- cadmium metaphosphate (space group P-31m): DFT-r2SCAN lowest optical phonon at the zone centre (negative if imaginary) 144.2 cm⁻¹, mean electronic relative permittivity 3.334, long-wavelength refractive index (mean over directions) 1.826, birefringence (extraordinary less ordinary index) -0.042
- YTaN2O (space group Pmc21): AM05 calculated band gap 1.3 eV; vs experiment: YTaN2O (alloy, Pnma): band gap = 2.1 eV (diffuse reflectance)
- TiIrCoAl (space group F-43m), 12 GPa: r2SCAN+rVV10 calculated band gap 0.0 eV
- tin dioxide (space group Cc): DFT-HSE06 shortest distance from Sn to another atom 1.922 Å
- ZnAl2SeTe3 (space group P1): DFT-PBEsol volume 28 Å³/atom
- CsCdP (space group P63/mmc): vdW-DF volume 35 Å³/atom
- ordered Zr0.5Ti0.5Te2 (space group P2/m), -3% [001] uniaxial strain: rVV10 (remark: doubtful) density of states within about 0.2 eV of the Fermi level 0.388 states/eV per atom
- orthorhombic tridymite (silica) (space group C2221), +1.6% strain along [100], no Poisson relaxation: M06-SX calculated band gap 7.9 eV; vs experiment: unstrained SiO2 (quartz, P3121): band gap = 9.0 eV (approximate)
- SrHfO3 (space group Cmcm): evGW@r2SCAN calculated smallest direct gap 5.514 eV; vs experiment: SrHfO3 (Pnma): band gap = 6.1 eV (film, spectroscopic ellipsometry)
- CaYCu2Ge2 (space group P-3m1): HSEsol elastic constant C33 79.62 GPa, elastic constant C44 47.99 GPa, Poisson's ratio (Hill average) 0.225, longitudinal speed of sound in a polycrystal 4.937 km/s, transverse speed of sound in a polycrystal 2.940 km/s, elastic Debye temperature 362.1 K
- Ga2Al2P3As (space group R3m): PET-OMat-S (machine-learned potential) formation energy -0.5 eV/atom
- ScPt2Al (space group P63/mmc), cell parameters taken from ScPt2Sn: WC density of states within about 0.2 eV of the Fermi level 0.659 states/eV per atom
- Sr2CuZnO4 (space group P4/mmm), -1% biaxial strain parallel to (001): DFT-r2SCAN lattice constant a 3.739 Å, lattice constant c 8.932 Å, density 4.896 g/cm³, mean distance to the nearest neighbour 1.996 Å, shortest distance from Zn to its first shell of neighbours 1.752 Å, longest distance from Zn to its first shell of neighbours 1.752 Å
- Ta2Ru (space group P-3m1): PET-MAD-S 1.6 (machine-learned potential) lowest optical phonon at the zone centre (negative if imaginary) 117.5 cm⁻¹
- In4B2As3Sb3 (space group P3m1), cell parameters taken from Ga4B2As3Sb3: r2SCAN+SOC density of states within about 0.4 eV of the Fermi level 0.191 states/eV per atom
- NiAg3 (space group C2/m): DFT-HSE06 net magnetic moment 0.2 μB/atom
- CoNiP (space group P4/nmm): DFT-PBEsol elastic constant C33 453.0 GPa, elastic constant C44 54.28 GPa, Poisson's ratio (Hill average) 0.341, longitudinal speed of sound in a polycrystal 6.627 km/s, transverse speed of sound in a polycrystal 3.256 km/s, elastic Debye temperature 492.2 K
- Be2PN3 (space group Cmc21): evGW@r2SCAN calculated band gap 7.2 eV
- Pb2CoZnO2Se2 (space group P3m1): optB88-vdW+U (remark: not the ground state) net magnetic moment 0.4 μB/atom
- Ca2CdO3 (space group P-3m1), cell parameters taken from Ca2MgO3: DFT (LDA) static dielectric constant 12
- beta-NaFeO2-type zinc germanium nitride, -1% [100] uniaxial strain: DFT-PBEsol (remark: without LO-TO splitting) highest zone-center phonon frequency 764 cm-1; vs experiment: unstrained ZnGeN2 (Pna21): highest zone-centre phonon = 785.9 cm⁻¹ (single crystal, polarized micro-Raman)
- SnSi4C (space group Imm2): HISS shear modulus (Hill average) 76.43 GPa, Young's modulus (Hill average) 187.4 GPa, Poisson's ratio (Hill average) 0.226, Vickers hardness (empirical estimate) 11.54 GPa, longitudinal speed of sound in a polycrystal 7.643 km/s, transverse speed of sound in a polycrystal 4.547 km/s
- BaYB2O6 (space group R-3): DFT-HSE06 volume 14 Å³/atom
- Au2AgPd2Sn (space group P-4m2): DFT-r2SCAN volume 20 Å³/atom
- NaAlO2 (space group P41212): MS0 calculated band gap 4.4 eV
- Rb2AuBi (space group Cmcm), cell parameters taken from Rb2AgBi: DFT-HSE06 calculated band gap 1.2 eV
- rhombohedral aluminum carbide: HSE06+BSE refractive index at 589 nm with excitons 2.875; vs experiment: refractive index = 2.7 (hexagonal, at 589 nm)
- YNi2Si2 (space group I4/mmm), +2% biaxial strain in the (110) plane: DFT-PBEsol density of states within about 0.2 eV of the Fermi level 0.668 states/eV per atom, energy relative to the unstrained cell 8.781 meV/atom, mean in-plane stress, positive in tension 4.561 GPa
- CsMg4PAs2 (space group P4/mmm), +2% biaxial strain parallel to (100): DFT-HSE06 (remark: without LO-TO splitting) highest zone-center phonon frequency 319 cm-1
- Cr3Si-type Nb3Rh, +1% biaxial strain parallel to (111): DFT-r2SCAN lowest optical phonon at the zone centre (negative if imaginary) 106.1 cm⁻¹
- Ba2TiPbO6 (space group Fm-3m): DFT-r2SCAN (remark: without LO-TO splitting) highest zone-center phonon frequency 733 cm-1
- Ta2CuAl5 (space group P4/mmm), cell parameters taken from Mo2CuAl5: DFT-PBEsol phonon-limited resistivity at 300 K 58 μΩ cm